CeIn5Rh (P4/mmm, no. 123) was studied in r2SCAN0, where its a-axis lattice constant equals 4.661 Å and its cell length c equals 7.539 Å. When CeIn5Rh (P4/mmm) is measured, a = 4.656, c = 7.542 Å (tetragonal).
B2 AlCo (Pm-3m, no. 221) was studied in vdW-DF3-opt2, where its a-axis lattice constant equals 2.834 Å. As measured, AlCo (Pm-3m) has a = 2.85 Å (CsCl type).
B2 ScRh (Pm-3m) was studied in MS2, where its a-axis lattice constant equals 3.206 Å. In the lab, it shows a = 3.204 Å (CsCl type).
Within PBE+D3, B2 RhY (Pm-3m, no. 221) is found to have an a-axis lattice constant of 3.391 Å. Measurements on it find a = 3.41 Å (CsCl type, 298 K).
Within vdW-DF-cx, GaPd (P2_13, no. 198) is found to have an a-axis lattice constant of 4.895 Å. Experimentally, GaPd (P213) has a = 4.897 Å (295 K, Guinier powder X-ray diffraction).
Within DFT-HSE06, MgB4 (Pnma) is found to have an a-axis lattice constant of 5.427 Å, a unit cell dimension b of 4.371 Å and a cell length c of 7.431 Å. In experiments on it, a = 5.464, b = 4.428, c = 7.472 Å (diffraction, on the paper's own axes).
Within HSEsol, DyFeO3 (Pnma) is found to have an a-axis lattice constant of 5.544 Å, a unit cell dimension b of 7.531 Å and a cell length c of 5.222 Å. In the lab, it shows a = 5.304, b = 5.598, c = 7.624 Å (orthorhombic perovskite, powder, 300 K, Pbnm setting, x-ray diffraction, on the paper's own axes).
Within DFT-HSE06, LiNO3 (R-3c, no. 167) is found to have an a-axis lattice constant of 4.697 Å and a cell length c of 15.270 Å. As measured, LiNO3 (R-3c) has a = 4.68, c = 15.23 Å (G0_1 type).
ZrI3 (Pmmn) was studied in revTPSS (remark: it relaxed far from the starting structure), where its a-axis lattice constant equals 6.632 Å, its unit cell dimension b equals 15.611 Å and its cell length c equals 9.054 Å. As measured, it has a = 6.679, b = 12.594, c = 7.292 Å (293 K, diffraction, on the paper's own axes).
Lu5Sn3 (P6_3/mcm, no. 193) was studied in DFT-PBE, where its a-axis lattice constant equals 8.766 Å and its cell length c equals 6.378 Å.
rock-salt CoO (Fm-3m) was studied in DFT-r2SCAN, where its a-axis lattice constant equals 4.230 Å. As measured, it has a = 4.261 Å (rock salt, diffraction).
InNaSe2 (R-3m, no. 166) was studied in SCAN, where its a-axis lattice constant equals 3.986 Å and its cell length c equals 20.793 Å. In experiments on it, a = 3.972, c = 20.89 Å (CsCl2I type).
Cr2AlC MAX phase (P63/mmc) was studied in PBE0, where its a-axis lattice constant equals 2.861 Å and its cell length c equals 12.966 Å. Experimentally, Cr2AlC (P63/mmc) has a = 2.86, c = 12.8 Å.
Within DFT-PBE, Th3P4-type La3S4 is found to have an a-axis lattice constant of 8.744 Å. Measurements on it find a = 8.748 Å (Th3P4 type).
CaO3Pt (Cmcm, no. 63) was studied in r2SCANh, where its a-axis lattice constant equals 3.124 Å, its unit cell dimension b equals 9.893 Å and its cell length c equals 7.322 Å. Experiment gives CaO3Pt (Cmcm) a = 3.126, b = 9.92, c = 7.351 Å (diffraction, on the paper's own axes).
huanzalaite (MgO4W) was studied in vdW-DF-cx, where its a-axis lattice constant equals 4.702 Å, its unit cell dimension b equals 5.697 Å, its cell length c equals 4.936 Å and its lattice parameter β equals 90.58 deg. In the lab, it shows a = 4.689, b = 5.675, c = 4.928 Å (wolframite, powder x-ray diffraction, on the paper's own axes).